Simulation summary

Q: What does PBEsol+SOC give for TiMoCo<sub>3</sub>Pt<sub>3</sub> intermetallic (P-4m2)?
A: The magnetic moment is 0.35 μB/atom.

Q: What does r2SCAN+SOC give for Ti3SiB (Cmcm)?
A: The volume is 14.2 Å³/atom.

Q: What does DFT-PBEsol give for ZrMo<sub>2</sub>Mn intermetallic (F-43m) (lattice fixed to that of TiMo<sub>2</sub>Mn)?
A: The mean distance to the nearest neighbour is 2.631 Å and the mean distance from the Zr site to its 8 nearest neighbours is 2.631 Å.

Task: estimate the revTPSS result for Sn<sub>2</sub>SiGe<sub>2</sub> (R3m).
Answer: volume 27.1 Å³/atom

Q: What does WC give for lithium lanthanum iron oxide (LiLa<sub>2</sub>FeO<sub>6</sub>) (R-3) (under uniaxial strain of +1.5% in the [0001] direction) (remark: not the ground state)?
A: The magnetic moment is 0.30 μB/atom.

Task: estimate the DFT-r2SCAN result for Mg<sub>2</sub>TiSiN<sub>4</sub> (Pmn2<sub>1</sub>) (+1% (001) biaxial strain).
Answer: energy relative to the unstrained cell 1.958 meV/atom and mean in-plane stress, positive in tension 2.850 GPa

Task: estimate the Stillinger-Weber (force field) result for Cd<sub>2</sub>Zn<sub>4</sub>Se<sub>3</sub>S<sub>3</sub> (P1).
Answer: lowest optical phonon at the zone centre (negative if imaginary) 86.94 cm⁻¹

Q: What does r2SCAN+D3(BJ) give for NO<sub>2</sub> (P2<sub>1</sub>/c)?
A: The shear modulus (Hill average) is 7.17 GPa, the Young's modulus (Hill average) is 18.28 GPa and the Poisson's ratio (Hill average) is 0.274.

Q: What does DFT-r2SCAN give for NbCu<sub>3</sub>Al intermetallic (Cmcm) (under uniaxial strain of -1.5% in the [001] direction)?
A: The density of states within about 0.2 eV of the Fermi level is 0.439 states/eV per atom, the energy relative to the unstrained cell is 0.729 meV/atom and the uniaxial stress, positive in tension is -1.305 GPa.

Task: estimate the DFT-HSE06 result for beryllium cadmium telluride (Be<sub>2</sub>CdTe<sub>3</sub>) (I4/mmm).
Answer: calculated band gap 0.00 eV

Task: estimate the PBEsol+D3 result for barium aluminum gallium oxide (Ba<sub>2</sub>Al<sub>3</sub>GaO<sub>8</sub>) (P3).
Answer: calculated band gap 3.74 eV

Task: estimate the DFT-HSE06 result for barium lanthanum bismuth oxide (Ba<sub>2</sub>LaBiO<sub>6</sub>) (C2/m).
Answer: calculated smallest direct gap 3.649 eV
In the lab, it shows a band gap of 1.6 eV (optical absorption).

Q: What does DFT-PBEsol give for gold nickel vanadium sulfide (AuNi<sub>2</sub>VS<sub>4</sub>) (P-42m)?
A: The density of states within about 0.2 eV of the Fermi level is 0.859 states/eV per atom, the spin polarisation near the Fermi level is -29.25 % and the largest spin moment on one atom is 0.412 μB.

Task: estimate the HSE03 result for LiVPO<sub>5</sub> (C2/m).
Answer: magnetic moment 0.12 μB/atom

Task: estimate the DFT-PBEsol result for AgAlGeS<sub>4</sub> (I-4) (under uniaxial strain of +1% in the [001] direction).
Answer: volume 21.9 Å³/atom

Task: estimate the DFT-r2SCAN result for silver tin telluride (Ag<sub>4</sub>SnTe<sub>4</sub>) (I-42m).
Answer: volume 30.3 Å³/atom

Q: What does DFT (LDA) give for PtAgCuAl intermetallic (Pmmm) (+1.6% (001) biaxial strain)?
A: The volume is 14.0 Å³/atom.

Q: What does RS-DDH give for TlNO<sub>2</sub> (P3<sub>1</sub>21) (-2.4% (0001) biaxial strain)?
A: The calculated band gap is 3.58 eV.

Q: What does DFT-r2SCAN give for Ta<sub>3</sub>Ir<sub>2</sub>PdGaAlIn (Pm) (under uniaxial strain of +0.75% in the [001] direction)?
A: The density of states within about 0.2 eV of the Fermi level is 0.429 states/eV per atom, the energy relative to the unstrained cell is 0.558 meV/atom and the uniaxial stress, positive in tension is 1.595 GPa.

Q: What does DFT-r2SCAN give for indium gallium phosphide (InGaP<sub>2</sub>) (P3m1)?
A: The volume is 22.9 Å³/atom.

Q: What does DFT-PBEsol give for niobium hafnium tantalum carbide (Nb<sub>3</sub>Hf<sub>2</sub>Ta<sub>3</sub>C<sub>8</sub>) (P2/m)?
A: The formation energy is -0.76 eV/atom.

Q: What does DFT-PBEsol give for NbAu intermetallic (P4/mmm) (-1% (001) biaxial strain)?
A: The density of states within about 0.2 eV of the Fermi level is 0.868 states/eV per atom, the mean Fermi velocity is 5.451 10⁵ m/s and the mean in-plane stress, positive in tension is -1.893 GPa.

Q: What does DFT-r2SCAN give for magnesium scandium manganese sulfide (Mg<sub>2</sub>Sc<sub>3</sub>MnS<sub>8</sub>) (R-3m) (under an applied pressure of 1 GPa)?
A: The magnetic moment is 0.29 μB/atom.

Q: What does GW (G₀W₀@HSE06) give for CdZn3GeO6 (R3m) (on the lattice of CdZn3SnO6)?
A: The calculated smallest direct gap is 1.486 eV.